Simulation summary

* Ba3AsN in Pm-3m: r2SCAN+rVV10 mean atomic volume 31.2 Å3/atom
* Y2RuZn in P4/mmm: r2SCAN mean atomic volume 20.8 Å3/atom
* CaGa5 in Immm: r2SCAN mean atomic volume 19.8 Å3/atom
* SnCl4·8H2O in C2/c: r2SCAN+rVV10 mean atomic volume 11.1 Å3/atom; vs measured: volume = 11.94 Å³/atom (200 K, diffraction)
* MgH4S2I2 in Cmm2: r2SCAN+rVV10 mean atomic volume 20.8 Å3/atom
* Ho4Po3S4 in C2/m: r2SCAN+rVV10 mean atomic volume 27.6 Å3/atom
* La2Al3 in Cmce: r2SCAN mean atomic volume 25.7 Å3/atom
* RbNaNpF6 in P-31c: r2SCAN+U mean atomic volume 20.4 Å3/atom
* ZrCuP in P-6m2: r2SCAN mean atomic volume 15.2 Å3/atom
* Ti3NiPd3As4 in Pm: r2SCAN mean atomic volume 16.1 Å3/atom
* Mg2Ir3Zn in P63/mmc: r2SCAN mean atomic volume 16.0 Å3/atom
* CsRbAl2Br8 in R-3: r2SCAN+rVV10 mean atomic volume 36.0 Å3/atom
* ScGaS2 in P63/mmc: r2SCAN mean atomic volume 21.0 Å3/atom
* Sc3NbCo8 in R3m: r2SCAN mean atomic volume 13.4 Å3/atom
* HgCrNpO6 in C2/c: r2SCAN+U mean atomic volume 13.8 Å3/atom
* C19H16O3 in P-1: r2SCAN+rVV10 mean atomic volume 8.9 Å3/atom